Calculated properties

B1 RbI, at 2 GPa by PBEsol => bulk elastic modulus 21 GPa [measured: RbI (Fm-3m) at ambient pressure: bulk modulus 11.1 GPa]
trigonal TiMo$_{2}$ (P$\bar{3}$m1, no. 164) by LDA => bulk elastic modulus 229 GPa